Within revTPSS, γ-WO3 (uniaxial strain ∥ [001]: +1.6%, transverse dimensions constant) (remark: doubtful: a control may not isolate what it is meant to, or may not be quite as described) is found to have a theoretical band gap of 1.09 eV. Measurements on unstrained WO3 (P21/c) find a band gap of 2.76 eV.
hexagonal WMoSe4 (space group #187) (-1.2% (0001) biaxial strain) was studied in GW (G0W0 from PBE) (remark: doubtful), where its theoretical band gap equals 1.12 eV. Experimentally, Mo0.5W0.5Se2 (monolayer, P63/mmc) has an optical gap of 1.63 eV (monolayer, 12 K, photoluminescence).
hexagonal NaLiSe2 (space group #194) (fixed NaLiS2 cell) was studied in DFT (PBEsol), where its theoretical band gap equals 0.35 eV.
Within DFT (PBE), rhombohedral Li2TaSbO6 (space group #146) (at 9 GPa) is found to have a theoretical band gap of 3.25 eV.
monoclinic GeSi5N8 (space group #6) ([001] axis strained uniaxially by -0.75%) was studied in GFN1-xTB (tight binding), where its theoretical band gap equals 3.99 eV.
rhombohedral MgGeHf2O6 (space group #146) was studied in HSE06 hybrid DFT, where its theoretical band gap equals 4.08 eV.
Within PBE+rVV10L, bcc Mo (at 10 GPa) is found to have a theoretical band gap of 0.00 eV. Experiment gives Mo (Im-3m) at ambient pressure a band gap of 0 eV (a metal, no gap).
Within r2SCAN meta-GGA, trigonal VSnHfSe6 (space group #156) is found to have a theoretical band gap of 0.00 eV.
A 2D form of MoO3 was studied in HSE03, where its theoretical band gap equals 2.88 eV.
Al2PAs (space group R3m) (-0.5% uniaxial strain along [1-100]) was studied in HSE06@PBE, where its theoretical band gap equals 2.00 eV.
Within r2SCAN meta-GGA, Li2TaNbO6 (space group C2) is found to have a theoretical band gap of 4.24 eV.
Within DFT (PBEsol), tetragonal RuIrGeSi (space group #99) (-0.5% (001) biaxial strain) is found to have a theoretical band gap of 0.00 eV.